crystal, symmetry, functional, volume [Å³/atom], experiment
CCdClLu, P-3m1, r2SCAN+rVV10, 18.6, -
Cu2O2S, I-4, r2SCAN+D4, 14.1, -
F3RbSn, R3m, r²SCAN, 21.4, "F3RbSn (P21/c): volume 20.64 Å³/atom (296 K, diffraction)"
LaBN, Cmcm, r²SCAN, 14.4, -